DFT results

At the DFT (PBEsol) level, ZrSiO4 in F-43m (-1% biaxial strain in the (110) plane) shows a volume of 23.2 Å³ per atom. In experiments on unstrained ZrSiO4 (I41/amd), the volume is 10.99 Å³/atom (diffraction).

At the revTPSS level, galena (PbS) shows a volume of 26.6 Å³ per atom. Measurements on it find a volume of 25.91 Å³/atom (150 K, diffraction).

At the PET-MAD-S 1.6 (machine-learned potential) level, BiSrRb in Imm2 shows a bulk modulus of 18 GPa.

According to DFT (PBEsol), InCdTeSe in P4/mmm (uniaxially strained by +4.5% along [110]) has a density of states within about 0.2 eV of the Fermi level of 0.232 states/eV per atom, a mean Fermi velocity of 10.97 10⁵ m/s, an energy relative to the unstrained cell of 12.29 meV/atom and a uniaxial stress, positive in tension of 3.322 GPa.

At the DFT (PBE) level, WHfLi2Se6 in R3 shows a formation energy of -0.72 eV per atom.

At the DFT-LDA level, MoTaS2Se2 in P3m1 shows a density of states within about 0.2 eV of the Fermi level of 0.442 states/eV per atom.

According to LDA+SOC, TiCs2F6 in P-3m1 ((0001) plane strained biaxially by +1.5%) has a calculated smallest direct gap of 5.010 eV.

According to DFT (PBE), Pb3Cu3VTi in P4mm (remark: doubtful: it includes the strain energy of another functional's geometry) has a formation energy of 0.34 eV per atom.

According to DFT (PBE), In3BAs4 in Pm has a mean distance from the As site to its first shell of neighbours of 2.488 Å.

At the DFT (PBE) level, a sheet of Ge4SSeTe2 (isotropic in-plane strain of +3.2%) shows an ionization potential of 4.67 eV.

At the PET-MAD-S 1.6 (machine-learned potential) level, GaAlAsSb in P3m1 (-1% biaxial strain in the (0001) plane) shows a volume of 25.7 Å³ per atom.

According to HSE06@PBE, GaAl3N4 in Pm-3m (P = 12 GPa) has a calculated smallest direct gap of 3.668 eV. Measurements on Al0.75Ga0.25N (alloy, wurtzite, P63mc) find a band gap of 5.25 eV (film, 300 K, deep-UV photoluminescence).